Task: estimate the DFT (PBEsol) result for ordered AlAs0.5P0.5 (No. 115) (2 + 2 superlattice).
Answer: theoretical energy gap 1.32 eV

Task: estimate the DFT (PBEsol) result for fluorite-type LaH2 (Fm-3m) (at 10 GPa).
Answer: volume 12.9 Å³/atom
In experiments on LaH2 (Fm-3m) at ambient pressure, the volume is 15.17 Å³/atom (diffraction).

Q: What does DFT (PBE) give for CaGaGeH (No. 156)?
A: The theoretical direct gap E_g,dir is 0.807 eV.

Task: estimate the DFT (PBEsol) result for LiPt3 (Pm-3m).
Answer: theoretical energy gap 0.00 eV

Task: estimate the DFT (PBE) result for InAlP2 (P-4m2).
Answer: volume 23.4 Å³/atom

Q: What does DFT (r2SCAN) give for AlVC2 (No. 166)?
A: The volume is 9.2 Å³/atom.

Q: What does PET-MAD-S 1.6 (machine-learned potential) give for CaMg2Sb2 (No. 164)?
A: The κ_l,avg (300 K) is 4.769 W/m·K, the 300 K lattice thermal conductivity (LTC) transverse to the c axis is 4.800 W/m·K, the lattice thermal conductivity parallel to c (300 K) is 4.707 W/m·K and the lattice thermal conductivity (κ_xx + κ_yy + κ_zz)/3 at room temperature with one isotope per element is 4.827 W/m·K.
When it is measured, the thermal conductivity is 4.55 W/(m K) (polycrystal, 295 K, laser flash).

Task: estimate the DFT (PBEsol) result for ZrCoBi (No. 216).
Answer: electron band mass 1.61 m₀

Q: What does DFT (r2SCAN) give for Cu2ScGaO4 (R-3m) (1 + 1 superlattice)?
A: The volume is 11.9 Å³/atom.

Task: estimate the DFT (PBEsol) result for Li2CuAs (No. 194) (on the lattice of Li2CuP).
Answer: DOS within ~0.2 eV of E_F 0.089 states/eV per atom

Q: What does DFT (PBEsol) give for Cu2CdSnTe4 (No. 121)?
A: The volume is 29.5 Å³/atom.

Q: What does DFT (PBE) give for zinc-blende GaP (F-43m)?
A: The electron band mass is 0.32 m₀.
Experimentally, it has an electron mass of 0.34 m_e (minimum on [100] axis, liquid-helium temperature).

Q: What does PET-OMat-S (machine-learned potential) give for NbW2CN2 (No. 187)?
A: The compression modulus is 345 GPa.

Q: What does DFT (PBEsol) give for KNa3F4 (Pm-3m)?
A: The ρ is 2.639 g/cm3, the avg. NN distance r_NN is 2.437 Å, the lattice constant a is 4.875 Å, the average distance between Na and its 6 nearest neighbours is 2.437 Å and the average distance between K and its 6 nearest neighbours is 2.437 Å.

Task: estimate the DFT (PBE) result for boron nitride (No. 216).
Answer: theoretical energy gap 4.47 eV
In experiments on it, the band gap is 6.4 eV (cubic).

Task: estimate the DFT (PBEsol) result for antifluorite sodium monoxide (at 2.5 GPa).
Answer: polycrystalline Poisson's ratio ν (Hill average) 0.252, aggregate compressional wave velocity V_P 6.484 km s⁻¹, polycrystalline transverse sound velocity 3.736 km s⁻¹ and Debye temperature Θ_D from the average sound velocity 519.3 K